DFT results

[r2SCANh, of the electrons alone, at long wavelengths] baddeleyite titanium(IV) oxide: birefringence Δn = 0.121, refraction index = 2.524; vs experiment: TiO2 (anatase, I41/amd): refractive index = 2.52; TiO2 (phase not stated): size of the birefringence = 0.287 (single crystal)
[r2SCAN, of the electrons alone, at long wavelengths] orthorhombic TaMg2N3 (Cmc21, #36): birefringence Δn = 0.083, refraction index = 2.211
[PBE0, of the electrons alone, at long wavelengths] cubic NbGaSrBaO6 (F-43m, #216): birefringence Δn = 0.000, refraction index = 2.069
[r2SCAN, of the electrons alone, at long wavelengths] trigonal sodium lutetium tetrafluoride (P3, #143): birefringence Δn = 0.025, refraction index = 1.523
[r2SCANh, of the electrons alone, at long wavelengths] orthorhombic TaIrO4 (P21212, #18): birefringence Δn = 0.329, refraction index = 2.673
[HSE06, on the structure from r2SCAN+rVV10, of the electrons alone, at long wavelengths] γ-MnS (P63mc): birefringence Δn = 0.026, refraction index = 2.254; vs experiment: refractive index = 2.45 (wurtzite, at 589 nm, mean over directions)
[HSE06, of the electrons alone, at long wavelengths] trigonal strontium metatantalate (P-31m, #162): birefringence Δn = 0.267, refraction index = 1.884
[r2SCAN, of the electrons alone, at long wavelengths] LiGaTiGeO6 (Cm): birefringence Δn = 0.249, refraction index = 2.078
[r2SCAN, of the electrons alone, at long wavelengths] monoclinic Sc2B4O9 (C2, #5): birefringence Δn = 0.026, refraction index = 1.728
[r2SCAN, of the electrons alone, at long wavelengths] rhombohedral Al7Si2P7 (R3m, #160): birefringence Δn = 0.034, refraction index = 2.870
[r2SCANh, of the electrons alone, at long wavelengths] 10H-SiC (P3m1): birefringence Δn = 0.048, refraction index = 2.526; vs experiment: SiC (6-layer polytype, P63mc): size of the birefringence = 0.043 (at 589 nm, Thibault's sodium-light value); SiC (α, wurtzite, P63mc): refractive index = 2.7 (at 420 nm, close to the bandgap wavelength)
[r2SCAN, of the electrons alone, at long wavelengths] rhombohedral BaC6Te (R3c, #161): birefringence Δn = 0.122, refraction index = 2.154
[r2SCAN, of the electrons alone, at long wavelengths] rhombohedral barium tellurite (R3c, #161): birefringence Δn = 0.118, refraction index = 2.008
[HSEsol, of the electrons alone, at long wavelengths] triclinic Ga2Hg3Ag2S2Cl6 (P-1, #2): birefringence Δn = 0.546, refraction index = 2.053
[HSE06, on the structure from r2SCAN, of the electrons alone, at long wavelengths] Y2IrO6 (P21/c): birefringence Δn = 0.068, refraction index = 2.264
[r2SCAN, of the electrons alone, at long wavelengths] orthorhombic CdCaSiS4 (Ama2, #40): birefringence Δn = 0.207, refraction index = 2.270
[r2SCAN, of the electrons alone, at long wavelengths] monoclinic Nb2TaCs3O6F6 (Pc, #7): birefringence Δn = 0.304, refraction index = 1.830
[r2SCANh, of the electrons alone, at long wavelengths] monoclinic Ta2Lu3NaRb4O12 (P2, #3): birefringence Δn = 0.153, refraction index = 1.772
[HSE06, of the electrons alone, at long wavelengths] orthorhombic Sn2Ti3O10 (Cmm2, #35): birefringence Δn = 0.173, refraction index = 2.240
[r2SCAN+U, of the electrons alone, at long wavelengths] AgVO3 (Pm): birefringence Δn = 0.200, refraction index = 2.377
[HSE06, of the electrons alone, at long wavelengths] monoclinic K2Hf3O8 (P21/m, #11): birefringence Δn = 0.113, refraction index = 1.770
[PBE0, of the electrons alone, at long wavelengths] hexagonal hafnium(IV) silicate (P6422, #181): birefringence Δn = 0.017, refraction index = 1.535
[r2SCANh, of the electrons alone, at long wavelengths] LuAu2ScSe2S2 (Pmc21): birefringence Δn = 0.391, refraction index = 2.750
[r2SCAN, of the electrons alone, at long wavelengths] tetragonal lutetium lithium fluoride (P4/nbm, #125): birefringence Δn = 0.070, refraction index = 1.515; vs experiment: LiLuF4 (scheelite, I41/a): refractive index = 1.494 (at 632.8 nm, along c, 300 K)